Simulation summary

Experiment gives SiO2 (C2/c) a bulk modulus of 94 GPa (polycrystal). Calculations on coesite (silica) (C2/c) with r2SCAN yield a bulk modulus K of 105 GPa.
Calculations on tetragonal In<sub>3</sub>Ir<sub>12</sub>TaB<sub>2</sub> (P-4m2) with r2SCAN yield a bulk modulus K of 284 GPa.
Calculations on cubic InRhCoZr (F-43m) with r2SCAN yield a bulk modulus K of 160 GPa.
Calculations on orthorhombic AlFe<sub>2</sub>ThC (Cmcm) with r2SCAN yield a bulk modulus K of 129 GPa.
With r2SCAN, we obtain for tetragonal AlCuMn<sub>2</sub> (P4/mmm) a bulk modulus K of 98 GPa.
With PBEsol, we obtain for tetragonal Nd<sub>2</sub>K<sub>2</sub>Sb<sub>2</sub>O (I4/mmm) a bulk modulus K of 35 GPa.
Calculations on orthorhombic Mn<sub>2</sub>C (Pnnm) with PBEsol yield a bulk modulus K of 235 GPa.
Calculations on tetragonal BiW<sub>5</sub>Nb<sub>4</sub> (P4/m) with r2SCAN yield a bulk modulus K of 223 GPa.
With r2SCAN, we obtain for orthorhombic Pd<sub>2</sub>CoSe<sub>2</sub> (Ibam) a bulk modulus K of 109 GPa.
With r2SCAN, we obtain for monoclinic Be<sub>23</sub>Si<sub>3</sub>P<sub>14</sub> (Pm) a bulk modulus K of 91 GPa.
With r²SCAN+rVV10, we obtain for triclinic AuSb<sub>2</sub>Xe<sub>2</sub>F<sub>12</sub> (P-1) a bulk modulus K of 17 GPa.
Experiment gives ZrO2 (P21/c) a bulk modulus of 159 GPa (powder, 298 K, synchrotron X-ray diffraction under hydrostatic pressure). Calculations on monoclinic zirconia with r2SCAN yield a bulk modulus K of 189 GPa.